Relaxed structures from a DFT study of Rh on B's site in BN (F-43m)

They can include metastable forms and reference structures, such as a clean host or a free molecule. Learned potentials proposed many of the starting structures, and made any amorphous part.

A periodic cell (B63N64Rh, net moment 2 μB), relaxed in DD-RSH-CAM with forces of up to 0.18 eV/Å left:
128
Lattice="-7.2194 0 7.2194 0 7.2194 7.2194 -7.2194 7.2194 0" pbc="T T T"
B -3.61 3.609 0
Rh -7.218 7.22 0.011
N -2.707 2.706 2.705
N -4.512 4.511 2.705
N -6.324 6.323 2.693
N -8.114 8.115 2.693
B -5.417 1.802 3.617
B -1.803 1.802 3.604
B -3.61 3.609 3.61
B -9.029 5.409 3.619
B -5.417 5.416 3.604
B -1.803 5.416 3.617
B -7.219 7.219 3.602
B -5.409 9.029 3.619
N -4.512 2.706 4.511
N -6.318 4.515 4.506
N -2.707 4.511 4.511
N -8.121 6.317 4.507
N -4.516 6.317 4.506
N -9.923 8.12 4.506
N -6.317 8.121 4.508
N -8.121 9.922 4.506
B -9.032 3.622 5.414
B -5.416 3.615 5.411
B -10.816 5.406 5.414
B -7.219 5.416 5.412
B -3.616 5.414 5.411
B -9.022 7.219 5.412
B -5.417 7.218 5.412
B -10.823 9.023 5.411
B -7.22 9.021 5.412
B -3.622 9.031 5.414
B -9.024 10.822 5.411
B -5.407 10.816 5.414
N -6.319 2.719 6.316
N -8.122 4.517 6.315
N -4.515 4.514 6.311
N -9.921 6.316 6.315
N -6.318 6.318 6.314
N -2.72 6.317 6.316
N -11.719 8.12 6.316
N -8.12 8.12 6.314
N -4.518 8.122 6.314
N -9.924 9.923 6.311
N -6.316 9.921 6.314
N -8.12 11.718 6.316
B -7.219 3.618 7.22
B -3.609 3.61 7.217
B -9.022 5.416 7.222
B -5.416 5.416 7.218
B -10.82 7.219 7.221
B -7.219 7.219 7.22
B -3.618 7.218 7.22
B -9.023 9.022 7.218
B -5.416 9.022 7.222
B -12.579 9.079 7.231
B -7.22 10.82 7.22
B -9.079 12.579 7.229
N -8.12 2.719 8.119
N -9.924 4.514 8.124
N -6.316 4.517 8.122
N -11.718 6.317 8.12
N -8.12 6.318 8.122
N -4.518 6.316 8.122
N -9.921 8.122 8.122
N -6.318 8.12 8.122
N -2.72 8.12 8.119
N -8.123 9.921 8.122
N -4.515 9.923 8.124
N -11.695 9.962 8.121
N -9.961 11.696 8.12
N -6.318 11.718 8.119
N -13.339 8.318 8.266
N -8.313 13.344 8.258
B -9.023 3.615 9.029
B -5.407 3.623 9.028
B -10.822 5.415 9.029
B -7.22 5.417 9.028
B -3.623 5.407 9.027
B -9.022 7.218 9.028
B -5.417 7.219 9.028
B -10.815 9.031 9.028
B -7.219 9.021 9.028
B -3.616 9.023 9.029
B -9.031 10.815 9.027
B -5.415 10.822 9.029
B -12.586 7.247 9.052
B -14.409 9.072 9.052
B -7.247 12.587 9.051
B -9.07 14.411 9.051
N -8.121 4.516 9.93
N -9.922 6.317 9.93
N -6.317 6.317 9.929
N -8.121 8.121 9.929
N -4.516 8.12 9.93
N -9.926 9.926 9.927
N -6.318 9.921 9.93
N -11.731 11.732 9.927
N -8.127 11.704 9.949
N -9.954 13.531 9.949
N -11.703 8.127 9.951
N -13.531 9.955 9.951
B -10.829 7.223 10.83
B -7.22 7.218 10.838
B -9.029 9.028 10.822
B -14.434 10.829 10.83
B -10.829 10.829 10.83
B -7.224 10.828 10.83
B -12.629 12.628 10.822
B -10.829 14.434 10.83
N -8.115 6.323 11.743
N -9.954 8.127 11.707
N -6.324 8.114 11.744
N -11.731 9.926 11.73
N -8.127 9.953 11.707
N -13.531 11.704 11.707
N -9.926 11.731 11.73
N -11.704 13.53 11.707
B -9.07 7.247 12.609
B -7.25 9.069 12.609
B -14.41 12.587 12.609
B -12.589 14.409 12.61
N -8.314 8.31 13.398
N -13.347 13.344 13.399
N -9.962 9.961 13.537
N -11.696 11.696 13.537
B -9.078 9.078 14.424
B -12.58 12.579 14.425

A periodic cell (B63N64Rh, charge -1, net moment 3 μB), relaxed in DD-RSH-CAM:
128
Lattice="-7.2194 0 7.2194 0 7.2194 7.2194 -7.2194 7.2194 0" pbc="T T T"
Rh -7.219 7.219 0.001
N -2.706 2.706 2.705
N -4.513 4.512 2.705
N -6.321 6.32 2.711
N -8.118 8.117 2.711
B -3.61 3.609 3.611
B -5.418 5.417 3.61
B -7.219 7.219 3.608
B -9.021 9.021 3.61
N -4.513 2.706 4.511
N -6.316 4.512 4.512
N -2.706 4.513 4.511
N -8.123 6.316 4.514
N -4.513 6.316 4.512
N -9.926 8.122 4.512
N -6.316 8.122 4.514
N -8.122 9.925 4.512
B -5.418 3.609 5.418
B -7.219 5.413 5.415
B -3.609 5.417 5.418
B -9.025 7.219 5.415
B -5.414 7.219 5.415
B -10.83 9.02 5.418
B -7.219 9.024 5.415
B -3.619 9.03 5.41
B -9.021 10.829 5.418
B -5.408 10.819 5.41
N -6.321 2.712 6.319
N -8.122 4.515 6.315
N -4.513 4.512 6.315
N -9.923 6.316 6.315
N -6.317 6.317 6.317
N -2.712 6.32 6.319
N -11.726 8.117 6.319
N -8.121 8.121 6.317
N -4.515 8.122 6.315
N -9.926 9.925 6.315
N -6.316 9.923 6.315
N -8.118 11.725 6.319
B -7.219 3.608 7.22
B -9.024 5.413 7.22
B -5.413 5.413 7.22
B -10.831 7.219 7.22
B -7.219 7.219 7.22
B -3.608 7.218 7.22
B -9.025 9.025 7.22
B -5.414 9.024 7.221
B -10.829 10.828 7.226
B -7.22 10.83 7.22
B -12.601 9.057 7.253
B -9.057 12.6 7.254
N -8.118 2.713 8.117
N -9.925 4.513 8.121
N -6.316 4.514 8.122
N -11.726 6.32 8.117
N -8.121 6.317 8.12
N -4.515 6.315 8.122
N -9.924 8.122 8.122
N -6.318 8.12 8.12
N -2.713 8.117 8.117
N -8.123 9.923 8.122
N -4.513 9.925 8.121
N -11.699 9.959 8.123
N -9.959 11.698 8.123
N -6.321 11.725 8.117
N -13.343 8.315 8.315
N -8.314 13.342 8.315
B -9.021 3.609 9.022
B -10.829 5.417 9.022
B -7.219 5.413 9.026
B -9.025 7.219 9.026
B -5.414 7.218 9.026
B -10.82 9.03 9.031
B -7.22 9.024 9.026
B -3.609 9.021 9.022
B -12.628 10.837 9.032
B -9.03 10.82 9.032
B -5.418 10.829 9.022
B -10.837 12.627 9.031
B -12.6 7.253 9.058
B -14.404 9.057 9.059
B -7.254 12.6 9.058
B -9.058 14.403 9.058
N -8.122 4.513 9.925
N -9.925 6.316 9.925
N -6.316 6.315 9.923
N -8.123 8.122 9.923
N -4.513 8.121 9.925
N -9.927 9.927 9.926
N -6.317 9.925 9.925
N -11.731 11.73 9.926
N -11.698 8.123 9.959
N -13.534 9.96 9.959
N -8.124 11.697 9.959
N -9.96 13.534 9.959
B -9.021 5.418 10.83
B -10.829 7.226 10.83
B -7.219 7.219 10.832
B -12.628 9.029 10.838
B -9.03 9.03 10.822
B -5.418 9.02 10.83
B -14.431 10.828 10.83
B -10.829 10.829 10.83
B -7.227 10.828 10.83
B -12.628 12.627 10.822
B -9.03 12.627 10.838
B -10.829 14.431 10.83
N -8.118 6.32 11.725
N -9.96 8.124 11.698
N -6.321 8.117 11.725
N -11.731 9.926 11.73
N -8.124 9.959 11.698
N -13.533 11.698 11.698
N -9.927 11.731 11.73
N -11.698 13.533 11.698
B -9.058 7.255 12.601
B -7.256 9.057 12.601
B -9.03 10.838 12.629
B -14.402 12.6 12.601
B -10.82 12.627 12.629
B -12.6 14.402 12.601
N -8.316 8.316 13.343
N -13.342 13.341 13.343
N -9.96 9.96 13.533
N -11.697 11.697 13.533
B -9.059 9.058 14.403
B -10.829 10.828 14.432
B -12.599 12.599 14.403

A periodic cell (B63N64Rh, charge -2, net moment 2 μB), relaxed in DD-RSH-CAM:
128
Lattice="-7.2194 0 7.2194 0 7.2194 7.2194 -7.2194 7.2194 0" pbc="T T T"
N -2.706 2.706 2.708
N -4.513 4.512 2.708
N -6.321 6.321 2.712
N -8.118 8.117 2.712
B -3.61 3.609 3.613
B -5.421 5.421 3.608
B -7.219 7.219 3.604
B -9.018 9.017 3.608
N -4.514 2.705 4.516
N -6.318 4.514 4.513
N -2.705 4.513 4.516
N -8.123 6.315 4.513
N -4.514 6.318 4.513
N -9.924 8.12 4.513
N -6.316 8.123 4.513
N -8.121 9.923 4.513
B -5.422 3.608 5.422
B -7.222 5.413 5.414
B -3.608 5.422 5.422
B -9.025 7.216 5.414
B -5.413 7.221 5.415
B -10.831 9.016 5.422
B -7.217 9.025 5.414
B -9.017 10.829 5.422
N -6.324 2.717 6.321
N -8.124 4.516 6.316
N -4.514 4.514 6.317
N -9.923 6.314 6.316
N -6.318 6.317 6.318
N -2.716 6.324 6.321
N -11.722 8.114 6.321
N -8.121 8.12 6.318
N -4.516 8.124 6.316
N -9.925 9.924 6.317
N -6.314 9.922 6.316
N -8.115 11.72 6.321
B -7.223 3.607 7.223
B -9.026 5.412 7.222
B -5.413 5.413 7.224
B -10.832 7.215 7.224
B -7.219 7.219 7.222
B -3.606 7.222 7.224
B -9.025 9.024 7.223
B -5.413 9.025 7.222
B -10.829 10.828 7.23
B -7.216 10.831 7.224
B -12.616 9.043 7.26
B -9.042 12.614 7.26
N -8.121 2.722 8.121
N -9.924 4.514 8.125
N -6.316 4.515 8.124
N -11.718 6.318 8.121
N -8.121 6.318 8.122
N -4.516 6.315 8.124
N -9.923 8.122 8.124
N -6.318 8.12 8.123
N -2.72 8.12 8.121
N -8.123 9.922 8.124
N -4.514 9.923 8.125
N -11.701 9.957 8.122
N -9.957 11.7 8.122
N -6.318 11.716 8.121
N -13.359 8.302 8.304
N -8.299 13.355 8.304
B -9.018 3.611 9.023
B -10.828 5.42 9.022
B -7.218 5.413 9.03
B -9.025 7.22 9.03
B -5.413 7.217 9.03
B -12.621 7.252 9.036
B -14.406 9.038 9.036
B -10.826 9.029 9.032
B -7.221 9.024 9.03
B -3.611 9.018 9.022
B -12.629 10.832 9.032
B -9.029 10.826 9.032
B -5.42 10.827 9.023
B -10.832 12.628 9.032
B -7.252 12.619 9.036
B -9.036 14.405 9.036
N -8.121 4.515 9.928
N -9.924 6.317 9.928
N -6.315 6.315 9.926
N -8.123 8.123 9.926
N -4.515 8.12 9.928
N -9.928 9.927 9.925
N -6.317 9.923 9.928
N -11.73 11.73 9.925
N -11.703 8.122 9.954
N -13.536 9.955 9.955
N -8.122 11.702 9.955
N -9.955 13.535 9.954
B -9.017 5.421 10.837
B -10.833 7.231 10.827
B -7.219 7.219 10.84
B -12.628 9.03 10.832
B -9.033 9.033 10.825
B -5.422 9.016 10.837
B -14.427 10.824 10.827
B -10.829 10.829 10.83
B -7.231 10.833 10.827
B -12.625 12.624 10.825
B -9.03 12.627 10.832
B -10.825 14.426 10.827
N -8.116 6.322 11.73
N -9.966 8.125 11.692
N -6.323 8.115 11.73
N -11.732 9.926 11.728
N -8.125 9.966 11.692
N -13.533 11.691 11.692
N -9.926 11.731 11.728
N -11.692 13.532 11.693
B -9.057 7.27 12.616
B -10.835 9.036 12.631
B -7.269 9.058 12.616
B -12.621 10.822 12.631
B -9.037 10.835 12.631
B -14.388 12.599 12.616
B -10.823 12.621 12.631
B -12.601 14.387 12.616
N -8.362 8.366 13.337
N -13.296 13.291 13.337
N -9.972 9.971 13.54
N -11.686 11.686 13.54
Rh -7.22 7.218 14.346
B -9.049 9.05 14.414
B -10.829 10.828 14.429
B -12.609 12.607 14.414

A periodic cell (B63N64Rh, charge -3, net moment 1 μB), relaxed in DD-RSH-CAM with forces of up to 0.13 eV/Å left:
128
Lattice="-7.2194 0 7.2194 0 7.2194 7.2194 -7.2194 7.2194 0" pbc="T T T"
N -2.705 2.705 2.705
N -4.513 4.513 2.705
N -6.319 6.319 2.721
N -8.119 8.119 2.721
B -3.609 3.609 3.611
B -5.421 5.423 3.611
B -7.218 7.219 3.605
B -9.014 9.016 3.611
N -4.514 2.704 4.514
N -6.316 4.512 4.515
N -2.706 4.513 4.513
N -8.122 6.316 4.517
N -4.513 6.316 4.514
N -9.926 8.121 4.515
N -6.316 8.122 4.516
N -8.121 9.925 4.514
B -5.421 3.605 5.426
B -7.221 5.411 5.415
B -3.606 5.424 5.425
B -9.027 7.216 5.415
B -5.41 7.222 5.414
B -10.834 9.015 5.426
B -7.216 9.027 5.414
B -9.015 10.831 5.425
N -6.319 2.716 6.321
N -8.121 4.515 6.317
N -4.513 4.513 6.318
N -9.923 6.316 6.317
N -6.317 6.317 6.318
N -2.717 6.319 6.321
N -11.726 8.117 6.322
N -8.12 8.12 6.319
N -4.515 8.122 6.317
N -9.925 9.924 6.318
N -6.316 9.922 6.316
N -8.119 11.718 6.321
B -7.22 3.602 7.224
B -9.027 5.411 7.22
B -5.411 5.412 7.225
B -10.837 7.217 7.224
B -7.219 7.218 7.223
B -3.6 7.219 7.221
B -9.027 9.026 7.225
B -5.41 9.028 7.219
B -10.827 10.83 7.235
B -7.218 10.836 7.222
B -12.619 9.041 7.27
B -9.024 12.631 7.255
N -8.118 2.723 8.119
N -9.925 4.513 8.122
N -6.315 4.516 8.123
N -11.716 6.32 8.119
N -8.121 6.317 8.121
N -4.514 6.316 8.123
N -9.922 8.122 8.123
N -6.317 8.121 8.121
N -2.716 8.117 8.119
N -8.123 9.922 8.123
N -4.512 9.925 8.122
N -11.695 9.962 8.127
N -9.958 11.699 8.124
N -6.32 11.718 8.119
N -13.33 8.334 8.346
N -8.306 13.345 8.319
B -9.015 3.609 9.017
B -10.83 5.424 9.016
B -7.217 5.411 9.03
B -12.637 7.247 9.023
B -9.027 7.22 9.03
B -5.411 7.216 9.029
B -14.41 9.026 9.026
B -10.827 9.027 9.038
B -7.221 9.027 9.029
B -3.606 9.016 9.015
B -12.63 10.83 9.038
B -9.028 10.829 9.034
B -5.422 10.83 9.016
B -10.828 12.628 9.033
B -7.247 12.633 9.028
B -9.023 14.406 9.03
N -8.122 4.513 9.925
N -9.925 6.316 9.925
N -6.314 6.316 9.923
N -8.122 8.123 9.923
N -4.512 8.121 9.925
N -9.926 9.928 9.927
N -6.315 9.924 9.926
N -11.729 11.731 9.927
N -11.693 8.122 9.964
N -13.536 9.964 9.965
N -8.121 11.698 9.961
N -9.958 13.535 9.96
B -9.015 5.424 10.831
B -10.829 7.236 10.832
B -7.221 7.217 10.838
B -12.626 9.031 10.831
B -9.033 9.03 10.829
B -5.422 9.015 10.834
B -14.422 10.828 10.831
B -10.828 10.829 10.832
B -7.233 10.831 10.829
B -12.629 12.623 10.83
B -9.028 12.627 10.831
B -10.826 14.424 10.83
N -8.119 6.319 11.713
N -9.964 8.123 11.694
N -6.319 8.118 11.722
N -11.73 9.927 11.73
N -8.124 9.966 11.693
N -13.536 11.692 11.693
N -9.926 11.732 11.729
N -11.692 13.532 11.694
B -9.019 7.251 12.634
B -10.829 9.032 12.63
B -7.265 9.045 12.617
B -12.625 10.829 12.63
B -9.035 10.831 12.632
B -14.409 12.635 12.632
B -10.826 12.622 12.633
B -12.615 14.39 12.616
N -8.341 8.347 13.315
N -13.317 13.31 13.315
N -9.964 9.965 13.535
N -11.692 11.692 13.536
Rh -7.207 7.223 14.41
B -9.015 9.022 14.41
B -10.828 10.829 14.42
B -12.64 12.643 14.413

A periodic cell (B63N64Rh, charge -4), relaxed in DD-RSH-CAM:
128
Lattice="-7.2194 0 7.2194 0 7.2194 7.2194 -7.2194 7.2194 0" pbc="T T T"
N -2.705 2.705 2.703
N -4.514 4.513 2.703
N -6.32 6.319 2.723
N -8.119 8.118 2.723
B -3.61 3.609 3.609
B -5.426 5.425 3.608
B -7.219 7.219 3.604
B -9.013 9.013 3.607
N -4.514 2.705 4.511
N -6.317 4.513 4.512
N -2.706 4.513 4.511
N -8.123 6.315 4.516
N -4.514 6.317 4.512
N -9.924 8.121 4.512
N -6.316 8.123 4.516
N -8.121 9.924 4.512
B -5.425 3.607 5.427
B -7.223 5.41 5.411
B -3.608 5.424 5.427
B -9.028 7.216 5.411
B -5.41 7.222 5.411
B -10.831 9.013 5.427
B -7.216 9.028 5.411
B -9.013 10.83 5.427
N -6.318 2.727 6.319
N -8.123 4.516 6.315
N -4.514 4.513 6.316
N -9.922 6.315 6.315
N -6.318 6.317 6.317
N -2.727 6.318 6.319
N -11.711 8.12 6.319
N -8.121 8.12 6.317
N -4.517 8.123 6.315
N -9.925 9.925 6.316
N -6.315 9.921 6.314
N -8.12 11.711 6.319
B -7.219 3.602 7.22
B -9.028 5.41 7.216
B -5.41 5.41 7.224
B -10.835 7.22 7.22
B -7.219 7.219 7.22
B -3.603 7.218 7.22
B -12.646 9.012 7.247
B -9.029 9.028 7.224
B -5.411 9.027 7.217
B -10.829 10.829 7.237
B -7.22 10.835 7.22
B -9.012 12.645 7.247
N -8.117 2.724 8.117
N -9.925 4.513 8.12
N -6.315 4.516 8.123
N -11.714 6.321 8.118
N -8.12 6.317 8.119
N -4.517 6.315 8.123
N -9.921 8.123 8.123
N -6.318 8.12 8.119
N -2.724 8.116 8.118
N -8.124 9.921 8.123
N -4.514 9.924 8.12
N -11.696 9.961 8.122
N -9.962 11.696 8.122
N -6.322 11.713 8.118
N -13.323 8.336 8.34
N -8.335 13.322 8.34
B -9.013 3.608 9.014
B -10.83 5.426 9.014
B -7.215 5.41 9.029
B -12.648 7.245 9.013
B -9.028 7.223 9.029
B -5.41 7.215 9.029
B -14.413 9.009 9.012
B -10.832 9.031 9.034
B -7.223 9.028 9.029
B -3.608 9.012 9.014
B -12.626 10.825 9.034
B -9.031 10.832 9.034
B -5.426 10.829 9.014
B -10.826 12.626 9.034
B -7.245 12.648 9.012
B -9.01 14.411 9.013
N -8.121 4.513 9.923
N -9.925 6.317 9.923
N -6.315 6.315 9.921
N -8.123 8.123 9.921
N -4.513 8.121 9.923
N -9.927 9.927 9.927
N -6.317 9.925 9.923
N -11.731 11.73 9.927
N -11.694 8.123 9.963
N -13.534 9.963 9.964
N -8.124 11.694 9.963
N -9.963 13.534 9.963
B -9.013 5.425 10.83
B -10.829 7.238 10.831
B -7.219 7.219 10.836
B -12.626 9.031 10.827
B -9.031 9.031 10.834
B -5.426 9.012 10.83
B -14.419 10.828 10.831
B -10.829 10.828 10.832
B -7.24 10.829 10.831
B -12.627 12.626 10.834
B -9.032 12.625 10.827
B -10.829 14.419 10.831
N -8.119 6.319 11.709
N -9.963 8.121 11.694
N -6.319 8.119 11.71
N -11.73 9.927 11.73
N -8.122 9.963 11.694
N -13.536 11.694 11.694
N -9.928 11.73 11.73
N -11.695 13.535 11.694
B -10.825 9.031 12.629
B -12.626 10.833 12.629
B -9.032 10.824 12.628
B -10.833 12.625 12.629
B -9.01 7.244 12.65
B -7.243 9.007 12.652
B -14.415 12.649 12.652
B -12.649 14.414 12.651
N -8.344 8.344 13.319
N -13.314 13.312 13.318
N -9.965 9.964 13.534
N -11.693 11.693 13.534
Rh -7.218 7.218 14.42
B -9.006 9.005 14.417
B -10.829 10.829 14.416
B -12.653 12.652 14.417

A periodic cell (B63N64Rh), relaxed in DD-RSH-CAM with forces of up to 0.20 eV/Å left:
128
Lattice="-7.2194 0 7.2194 0 7.2194 7.2194 -7.2194 7.2194 0" pbc="T T T"
B -3.61 3.609 0.006
B -3.62 1.806 1.82
B -5.412 3.597 1.82
B -1.807 3.621 1.82
B -3.599 5.412 1.821
N -2.71 2.709 2.718
N -4.51 4.509 2.718
N -6.317 6.317 2.701
N -8.121 8.121 2.701
B -5.418 1.8 3.636
B -7.225 3.622 3.603
B -3.61 3.61 3.622
B -9.022 5.416 3.606
B -5.415 5.415 3.612
B -1.801 5.418 3.636
B -10.817 7.213 3.603
B -7.219 7.219 3.604
B -3.622 7.224 3.603
B -9.023 9.022 3.612
B -5.417 9.022 3.606
B -7.214 10.816 3.603
N -4.514 2.704 4.525
N -6.319 4.516 4.512
N -2.704 4.514 4.526
N -8.121 6.317 4.508
N -4.516 6.319 4.512
N -9.922 8.119 4.512
N -6.318 8.12 4.508
N -8.119 9.921 4.512
B -9.043 3.633 5.413
B -5.419 3.615 5.42
B -10.806 5.395 5.413
B -7.221 5.418 5.416
B -3.615 5.42 5.42
B -9.021 7.217 5.416
B -5.418 7.221 5.416
B -10.824 9.018 5.419
B -7.217 9.02 5.416
B -3.633 9.043 5.413
B -9.019 10.822 5.42
B -5.395 10.805 5.413
N -6.332 2.719 6.323
N -8.126 4.52 6.318
N -4.515 4.516 6.318
N -9.919 6.312 6.317
N -6.319 6.319 6.319
N -2.718 6.332 6.323
N -11.72 8.106 6.323
N -8.119 8.119 6.319
N -4.519 8.126 6.318
N -9.923 9.922 6.318
N -6.312 9.918 6.317
N -8.106 11.718 6.323
B -9.11 1.892 7.218
B -7.23 3.621 7.23
B -3.61 3.609 7.218
B -9.023 5.415 7.229
B -5.418 5.418 7.224
B -10.818 7.208 7.23
B -7.219 7.219 7.226
B -3.62 7.229 7.23
B -12.611 9.047 7.232
B -9.02 9.019 7.224
B -5.415 9.023 7.229
B -7.208 10.816 7.23
B -5.328 12.545 7.219
B -9.047 12.609 7.232
N -8.135 2.729 8.128
N -9.923 4.516 8.135
N -6.32 4.518 8.126
N -11.71 6.303 8.128
N -8.12 6.318 8.129
N -4.518 6.32 8.126
N -9.92 8.118 8.126
N -6.319 8.119 8.129
N -2.728 8.134 8.128
N -11.717 9.941 8.118
N -8.118 9.919 8.126
N -4.515 9.922 8.135
N -9.942 11.715 8.118
N -6.304 11.708 8.128
N -13.442 8.218 8.215
N -8.217 13.438 8.216
B -7.218 1.824 9.034
B -5.415 3.614 9.023
B -7.221 5.418 9.036
B -3.614 5.415 9.023
B -12.616 7.22 9.033
B -9.02 7.217 9.036
B -5.418 7.22 9.036
B -1.823 7.218 9.034
B -10.824 9.023 9.022
B -7.218 9.019 9.036
B -9.024 10.823 9.023
B -7.221 12.613 9.034
N -8.121 4.52 9.942
N -9.918 6.318 9.942
N -6.318 6.317 9.938
N -11.724 8.12 9.928
N -8.121 8.12 9.938
N -4.52 8.12 9.942
N -13.538 9.934 9.928
N -9.93 9.929 9.916
N -6.318 9.918 9.943
N -11.728 11.728 9.916
N -8.12 11.723 9.928
N -9.934 13.537 9.928
B -9.036 9.036 10.815
B -10.829 10.829 10.821
B -12.622 12.621 10.815
B -7.219 7.219 10.854
N -9.972 8.138 11.694
N -11.735 9.922 11.717
N -8.137 9.972 11.693
N -13.52 11.685 11.693
N -9.922 11.735 11.717
N -11.686 13.519 11.694
N -8.104 6.334 11.777
N -6.335 8.104 11.777
B -9.106 7.287 12.616
B -7.287 9.107 12.616
B -14.37 12.549 12.615
B -12.553 14.37 12.616
N -8.4 8.404 13.404
N -13.258 13.253 13.404
N -9.987 9.987 13.538
N -11.671 11.671 13.538
Rh -7.219 7.22 14.177

A periodic cell (B63N64Rh, charge +1, atomic moments summing to 0.9 μB), relaxed in r2SCAN with forces of up to 0.29 eV/Å left:
128
Lattice="-7.2194 0 7.2194 0 7.2194 7.2194 -7.2194 7.2194 0" pbc="T T T"
B -3.61 3.61 0.001
Rh -7.219 7.218 0.132
B -3.615 1.807 1.807
B -5.412 3.603 1.807
B -1.809 3.616 1.807
B -3.606 5.412 1.807
N -2.707 2.707 2.7
N -4.513 4.512 2.7
N -6.327 6.325 2.689
N -8.114 8.114 2.688
B -3.618 0.001 3.617
B -5.411 1.808 3.602
B -1.808 1.807 3.606
B -7.219 3.602 3.617
B -3.61 3.609 3.607
B -0.002 3.618 3.617
B -9.032 5.406 3.628
B -5.412 5.412 3.605
B -1.809 5.411 3.603
B -7.22 7.219 3.608
B -3.603 7.218 3.617
B -5.409 9.033 3.628
N -4.512 2.708 4.504
N -6.317 4.516 4.503
N -2.709 4.511 4.504
N -8.122 6.317 4.506
N -4.516 6.317 4.504
N -9.924 8.122 4.503
N -6.318 8.122 4.507
N -8.123 9.923 4.503
B -5.383 0.002 5.381
B -7.217 1.842 5.378
B -3.601 1.809 5.405
B -9.026 3.619 5.416
B -5.41 3.62 5.404
B -1.811 3.599 5.404
B -10.821 5.412 5.416
B -7.218 5.417 5.412
B -3.619 5.41 5.405
B -0.004 5.378 5.379
B -9.023 7.221 5.412
B -5.418 7.218 5.413
B -1.838 7.217 5.38
B -7.222 9.021 5.413
B -3.619 9.027 5.416
B -5.414 10.82 5.415
N -6.312 2.72 6.31
N -8.121 4.515 6.313
N -4.514 4.514 6.308
N -9.925 6.318 6.313
N -6.318 6.317 6.312
N -2.718 6.312 6.311
N -11.722 8.127 6.311
N -8.122 8.121 6.312
N -4.514 8.12 6.313
N -9.926 9.924 6.308
N -6.319 9.924 6.313
N -8.127 11.719 6.31
B -5.35 1.872 7.216
B -7.214 3.621 7.215
B -3.61 3.61 7.211
B -1.871 5.347 7.216
B -9.022 5.418 7.219
B -5.417 5.416 7.215
B -10.82 7.225 7.215
B -7.22 7.219 7.217
B -3.62 7.213 7.215
B -9.024 9.022 7.215
B -5.418 9.02 7.219
B -7.226 10.817 7.215
N -8.115 2.713 8.115
N -9.927 4.514 8.118
N -6.315 4.515 8.121
N -11.729 6.324 8.114
N -8.121 6.318 8.118
N -4.515 6.314 8.12
N -9.925 8.125 8.12
N -6.318 8.12 8.119
N -2.711 8.115 8.114
N -8.126 9.923 8.121
N -4.514 9.924 8.118
N -11.694 9.964 8.121
N -9.965 11.694 8.121
N -6.325 11.725 8.115
N -13.32 8.344 8.279
N -8.339 13.313 8.28
B -5.406 3.628 9.031
B -7.221 5.417 9.023
B -3.629 5.404 9.031
B -9.022 7.219 9.023
B -5.417 7.22 9.023
B -10.811 9.034 9.031
B -7.219 9.021 9.023
B -9.034 10.81 9.031
B -12.569 7.245 9.069
B -14.414 9.094 9.072
B -7.245 12.564 9.071
B -9.09 14.412 9.069
N -8.122 4.513 9.923
N -9.927 6.317 9.923
N -6.317 6.316 9.925
N -8.123 8.122 9.925
N -4.513 8.122 9.922
N -9.924 9.924 9.932
N -6.318 9.926 9.923
N -11.735 11.734 9.932
N -11.697 8.13 9.958
N -13.531 9.963 9.959
N -8.129 11.695 9.959
N -9.962 13.528 9.958
B -5.415 5.413 10.825
B -7.22 7.219 10.824
B -9.024 9.025 10.824
B -10.83 10.829 10.834
N -8.123 6.316 11.725
N -9.939 8.123 11.719
N -6.317 8.123 11.725
N -11.73 9.929 11.736
N -8.122 9.94 11.718
N -13.537 11.719 11.719
N -9.929 11.729 11.737
N -11.72 13.535 11.72
N -8.246 8.251 13.401
N -13.414 13.408 13.402
N -9.945 9.945 13.536
N -11.715 11.713 13.536
B -9.069 9.07 14.428
B -12.591 12.588 14.428
